Simulation summary

NaSrPdAlS4 [I-4] by hybrid DFT (HSE06) => calculated band gap E_g 1.9 eV
BFrO₂ [#62] by hybrid DFT (HSE06) => calculated band gap E_g 4.8 eV
Be₂O₃Zn [#36] by hybrid DFT (HSE06) => calculated band gap E_g 5.8 eV
pyrochlore yttrium digermanate by PBE0 => calculated band gap E_g 6.0 eV
BaKSb [#216] by hybrid DFT (HSE06) => calculated band gap E_g 1.8 eV
Cd2TeS [P3m1] by r2SCAN+rVV10 => calculated band gap E_g 0.4 eV
Li3Co3TaO7 [R3] by hybrid DFT (HSE06) => calculated band gap E_g 4.1 eV
O₂RbSc [#194] by hybrid DFT (HSE06) => calculated band gap E_g 5.1 eV
Ba₈S₁₄Se₂TiZr₃ [#12] by vdW-DF3-opt2 => calculated band gap E_g 0.3 eV
Mg2Pt3O8 [R-3m] by hybrid DFT (HSE06) => calculated band gap E_g 3.5 eV
NiTe₃ [#164] by r2SCAN+rVV10 => calculated band gap E_g 0.0 eV
O₅SbTa [#14] by hybrid DFT (HSE06) => calculated band gap E_g 4.5 eV
CaMg₂Te₃ [#58] by hybrid DFT (HSE06) => calculated band gap E_g 2.7 eV
GeLiS [#166] by DFT (r2SCAN) => calculated band gap E_g 0.1 eV
Br₁₀Ca₅F₁₀GaRb₉ [#79] by hybrid DFT (HSE06) => calculated band gap E_g 4.9 eV
As₂Hf₃Si₆Ta [#2] by OFR2 => calculated band gap E_g 0.0 eV
AgF₄Li [#36] by hybrid DFT (HSE06) => calculated band gap E_g 3.5 eV
Cr₄KP₄Sr₂ [#12] by hybrid DFT (HSE06) => calculated band gap E_g 0.0 eV
Pb2MgSe3 [P21/m] by hybrid DFT (HSE06) => calculated band gap E_g 1.1 eV
chalcopyrite copper aluminium ditelluride by r2SCAN+rVV10 => calculated band gap E_g 1.7 eV [experiment: band gap = 2.06 eV (approximate)]
NaPSn [#164] by hybrid DFT (HSE06) => calculated band gap E_g 1.1 eV [experiment: NaPSn (P63mc): band gap = 0.95 eV (powder, diffuse reflectance)]
Tl3Y5O12 [Pba2] by hybrid DFT (HSE06) => calculated band gap E_g 2.5 eV
Ga₉Li₇S₁₆ [#1] by hybrid DFT (HSE06) => calculated band gap E_g 2.4 eV
BaC₈F₃K₁₉N₁₆O [#5] by hybrid DFT (HSE06) => calculated band gap E_g 4.5 eV
ZnIn₂S₄ (zinc thioindate) [#91] by r2SCAN+rVV10 => calculated band gap E_g 1.3 eV [experiment: ZnIn2S4 (phase not stated): optical gap = 2.47 eV (powder, direct Tauc plot, sample DI-120 prepared at 120 C, diffuse reflectance)]
Li₃₁N₃₁Zr₁₆ [#8] by hybrid DFT (HSE06) => calculated band gap E_g 1.4 eV
Bi₂₅In₂₇O [#1] by r2SCAN+rVV10 => calculated band gap E_g 0.0 eV
AlCuGaHO₄ [#31] by hybrid DFT (HSE06) => calculated band gap E_g 3.5 eV
CsHf₈N₁₀ [#166] by hybrid DFT (HSE06) => calculated band gap E_g 0.0 eV
CsGePd₃Si [#187] by DFT (r2SCAN) => calculated band gap E_g 0.0 eV
CaBeO2 [I-42d] by hybrid DFT (HSE06) => calculated band gap E_g 6.7 eV
B₁₈Hg₂Mg₁₀O₃₉ [#8] by hybrid DFT (HSE06) => calculated band gap E_g 5.0 eV